With DFT-r2SCAN, we obtain for Ni7Al in Fm-3m a lattice constant a of 7.007 Å, a density of 8.455 g/cm³ and a mean distance to the nearest neighbour of 2.477 Å.

With PET-OMat-S (machine-learned potential), we obtain for Sc3Ag3ReSe8 in R-3m an elastic constant C44 of 1.10 GPa and a Poisson's ratio (Hill average) of 0.421.

With PBEsol+SOC, we obtain for Ba2NdRuO6 in Fm-3m (remark: doubtful: the run may have ended in a false, metastable or unconverged electronic or spin state) a density of states within about 0.2 eV of the Fermi level of 0.836 states/eV per atom, a largest spin moment on one atom of 0.926 μB and a largest orbital moment on one atom, in size of 0.277 μB. Experiment gives Ba2NdRuO6 (P21/c) an ordered moment of 2.3 μB (powder, for Nd, 7 K, neutron diffraction).

Calculations on Zr4Pt4SnGeSi2 in Pm with GW (G0W0@r2SCAN) yield a theoretical band gap of 1.57 eV.

With DFT-r2SCAN, we obtain for Ba2LiAg3Al4 in P-4m2 a density of 4.992 g/cm³, a mean distance to the nearest neighbour of 2.851 Å, a lattice constant a of 4.764 Å, a lattice constant c of 10.45 Å and a mean distance from the Al site to its first shell of neighbours of 2.701 Å.

Calculations on HfZr2SSe5 in P3m1 with HSE12 yield a theoretical smallest direct gap of 1.982 eV.

With OFR2, we obtain for NiPd3InBi in P3m1 a volume of 16.6 Å³ per atom.

With DFT-r2SCAN, we obtain for SrMnSb2 in P4/nmm (-0.75% biaxial strain in the (001) plane) a magnetic moment of 0.00 μB per atom.